First-principles data

[r²SCAN+D3(BJ)] In2Al2As3Sb [Fmm2] (remark: doubtful: it includes the strain energy of another functional's geometry): formation energy = -0.40 eV per atom
[mBJ] ZnCu₂SiTe₃S [Pc]: electron effective mass = 0.22 electron masses
[PBEsol] barium aluminum germanide (BaAlGe) [P-6m2]: computed band gap = 0.00 eV; vs measured: band gap = 0 eV (a metal, no gap)
[r²SCAN+D3(BJ)] tantalum disulphide [R-3m], applied [11-20]–[0001] shear of +1.5%: density of states within about 0.2 eV of the Fermi level = 0.503 states/eV per atom, mean Fermi velocity = 5.323 10⁵ m/s, energy relative to the unstrained cell = 0.132 meV/atom, shear stress = 0.137 GPa
[PET-OMat-S (machine-learned potential)] HfTi2Fe3Rh3Ga3 [Imm2]: formation energy = -0.62 eV per atom
[vdW-DF-C09] Al5B2P2As5 [R3m]: hole mass (harmonic mean over directions) = 0.288 m_e
[PBEsol] Sn₂SiGe₂ [R3m], (0001) in-plane biaxial strain of -2.4%: volume = 25.8 Å³ per atom
[HSEsol] sodium gallium telluride (NaGaTe₂) [I4/mcm], lattice parameters set to InGaTe₂ values: computed band gap = 0.68 eV
[optB88-vdW] Cd3SnSeTe3 [R3m]: density of states within about 0.2 eV of the Fermi level = 0.214 states/eV per atom
[r²SCAN] MgNi2Ga [Fm-3m], on the lattice of MgPd2Ga: mean distance to the nearest neighbour = 2.684 Å, mean distance from the Ni site to its 8 nearest neighbours = 2.684 Å
[PBEsol] In₄GaAlN₃As₃ [Cm], P = 10 GPa: density of states within about 0.4 eV of the Fermi level = 0.182 states/eV per atom
[HSE06] calcium hafnium oxide [R-3]: computed band gap = 6.78 eV
[MACE-MPA-0 (machine-learned potential)] BeAg₂GeSe₄ [Aem2]: formation energy = -0.29 eV per atom
[PBEsol] α-magnesium pyrovanadate, -3% axial strain along [010] at fixed cross-section (remark: without LO-TO splitting): highest zone-center phonon = 998 cm⁻¹
[r²SCAN] intermetallic PtNi₇ [Cmmm]: computed band gap = 0.00 eV
[HSE06] chromium titanium aluminium carbide [P6₃/mmc]: density of states within about 0.4 eV of the Fermi level = 0.260 states/eV per atom, spin polarisation near the Fermi level = 17.98 %, largest spin moment on one atom = 2.142 μB
[revPBE0] strontium titanium lead oxide (SrTiPb₂O₆) [F-43m]: computed smallest direct gap = 4.203 eV
[r²SCAN] vanadium ruthenium zinc silicide (V₂Ru₄ZnSi) [P4/nmm], (100) in-plane biaxial strain of +1.5%: volume = 13.3 Å³ per atom
[PET-OMAD-S+D3(BJ) (machine-learned potential)] SbAs₅S₃Se₆ [Cm], +3% uniaxial strain parallel to [100]: volume = 21.1 Å³ per atom
[MACE-MPA-0 (machine-learned potential)] strontium hafnium tin oxide (Sr₂HfSnO₆) [C2/m]: volume = 13.8 Å³ per atom
[HSE06] WO3 [Pbcn], at 12 GPa: computed smallest direct gap = 3.031 eV; vs measured: WO3 (P21/c) at ambient pressure: smallest direct gap = 3.5 eV (direct optical gap, photoelectrochemical)
[PBEsol] scandium indium aluminum nitride (Sc₃InAlN₅) [R3m], P = 2 GPa: volume = 10.8 Å³ per atom
[HSE06] Rb₃PoF [Pm-3m]: computed smallest direct gap = 2.373 eV, hole mass (harmonic mean over directions) = 0.585 m_e
[SG4] yttrium carbide (Y₃C₂) [R-3m], P = 5 GPa: volume = 19.1 Å³ per atom